Crystal, Space group, System, Functional, Remark, Result, experiment
C54 niobium disilicide, -, -, CHGNet 0.3.0 (machine-learned potential), -, average volume per atom 14.7 Å³ per atom, NbSi2 (P6222): volume 14.60 Å³/atom (diffraction)
24R-zinc sulfide, -, +3% biaxial strain in the (11-20) plane, PBE, -, average volume per atom 21.0 Å³ per atom, "unstrained ZnS (4-layer polytype, P63mc): volume 19.81 Å³/atom (diffraction)"
Pb6C5Ge, P3m1, -, LDA, -, DOS within ~0.4 eV of EF 0.196 states/eV per atom, -
TiMoN, "Cmmm, No. 65", -, PBE, -, DOS within ~0.2 eV of EF 0.780 states/eV per atom, -
TiMo3S6Se2, -, "sheet, +3% biaxial strain in its plane", PBE, doubtful, EA 5.82 eV, -
Tl8C4Te2SeS, R3m, +1% biaxial strain in the (11-20) plane, PBE+D4, doubtful: it includes the strain energy of another functional's geometry, E_strained − E_unstrained -1.516 meV/atom, -
Ca3ZrCAs2, "P-6m2, No. 187", -, PBEsol, -, a 4.135 Å; c lattice constant 11.21 Å; mass density 3.735 g cm⁻³; average nearest-neighbor distance 2.610 Å, -
IrNi3Si4, Pm, -0.75% biaxial strain in the (010) plane, r2SCAN, -, a 5.155 Å; b 3.391 Å; c lattice constant 5.741 Å; mass density 7.954 g cm⁻³; average nearest-neighbor distance 2.301 Å; d_min(Si–first shell) 2.260 Å, -